Compound; Space group; Case; Method; Remark; Work function Φ [eV]; measured
BiGeSbSe₄; -; two-dimensional structure; PBE; doubtful; 5.58; -
titanium(II) hydride; -; (111) slab, ≈10 Å thick, H → Cl substitution at the outermost H sites; PBE; -; 3.81; -
niobium hemicarbide; -; (10-10) slab, ≈8 Å thick, Nb → W substitution at the outermost Nb sites; PBE; -; 4.06; -
elemental lithium; Fm-3m, cubic; (110) slab, film thickness 7.6 Å; PBEsol; -; 3.00; Li (Im-3m): work function = 2.93 eV (polycrystal, field emission)
3R-NbSe2; R3m; sheet, 3 layers; PBE+D3(BJ); -; 5.54; NbSe2 (P63/mmc): work function = 5.9 eV
CGeSi₆; Cm, monoclinic; (010) slab, film thickness 9.3 Å; PBE; -; 4.88; -
AuCuSn₂; P-3m1, trigonal; (10-10) slab, film thickness 11.0 Å; PBEsol; -; 4.40; -
BeNi; -; (110) slab, ≈11 Å thick, Be → Zn substitution at the outermost Be sites; PBE+SOC; -; 3.87; -
Ti2SiGe; C2/m; (100) surface, 8.7 Å film; LDA; -; 3.99; -
Al₂CoCu; Cmmm, orthorhombic; (010) slab, film thickness 14.0 Å; PBE; -; 4.39; -
ordered Ta₀.₅Nb₀.₅Sn₂Se₆; -; two-dimensional structure; PBE+rVV10L; -; 5.40; -
ordered PtGe₀.₅Si₀.₅; Pmma, orthorhombic; (100) slab, film thickness 7.4 Å; vdW-DF; doubtful; 4.93; -
ordered Hf₀.₈Zr₀.₂C; C2/m, monoclinic; (100) slab, film thickness 14.1 Å; r2SCAN; -; 3.81; -
Al₂PtRh; P4/mmm, tetragonal; (110) slab, film thickness 11.0 Å; PBEsol; -; 4.89; -
As₂LiSn₂; -; (11-20) slab, ≈8 Å thick, Sn → Ga substitution at the outermost Sn sites; PBEsol; -; 4.48; -
CrSeTe; P3m1; sheet, 2 layers; PBEsol; doubtful; 5.04; -
TaNbP2; Cm; (010) surface, 8.4 Å film; LDA; -; 4.91; -
BiSbTe₃; -; neutral Te antisite on the Bi site in a sheet, 20-atom simulation cell; LDA; doubtful; 4.85; -
AuCoLi₂Mg₄; R-3m, rhombohedral; (11-20) slab, film thickness 9.0 Å; WC; -; 3.43; -
CsCl-type AlSc; -; (110) slab, film thickness 16.6 Å; RPBE; -; 3.62; -
CGeSi₂; P3m1, trigonal; (11-20) slab, film thickness 8.5 Å; PBE; -; 4.33; -
CSeZr₂; R-3m, rhombohedral; (11-20) slab, film thickness 3.5 Å; PBE; -; 3.32; -
CrHf₂N₃; P-3m1, trigonal; (10-10) slab, film thickness 8.2 Å; RPBE; -; 3.24; -
Mo₂Si₆W; C222, orthorhombic; (001) slab, film thickness 13.2 Å; PBEsol; -; 4.28; -
FeNi; R-3m, rhombohedral; (11-20) slab, film thickness 7.6 Å; r2SCAN; -; 4.18; -
manganese aluminum germanide; -; (100) slab, ≈10 Å thick, Mn → Fe substitution at the outermost Mn sites; vdW-DF2; -; 4.44; -
B1 manganous oxide; -; (001) slab, film thickness 4.3 Å; vdW-DF-C09; not the ground state; 3.01; -
orthorhombic NiGe; Pnma; (001) surface, 8.5 Å film; PBE; -; 4.47; -
Ag₃Pd; I4/mmm, tetragonal; (100) slab, film thickness 8.2 Å; revPBE; -; 4.31; -
CoPtSi₂Ti₂; P2₁/m, monoclinic; (010) slab, film thickness 5.6 Å; PBE; -; 4.34; -
Th2S3-type dititanium trioxide; Pnma, orthorhombic; (001) slab, film thickness 8.1 Å; LDA; -; 3.79; Ti2O3 (R-3c): work function = 3.9 eV (single crystal, (10-12) face, UHV cleaved)
CoZn; P63/mmc; (10-10) surface, 4.5 Å film; WC; -; 4.50; -